DFT-r2SCAN gives Mg3S2Se (Cm) a calculated band gap of 3.68 eV.
rev-vdW-DF2 predicts that WMoS2Se2 (Pm, monoclinic) has a calculated band gap of 0.80 eV. In experiments on WMoS2Se2 (alloy, P63/mmc), the optical gap is 1.74 eV (nanostructure, UV-Vis absorbance).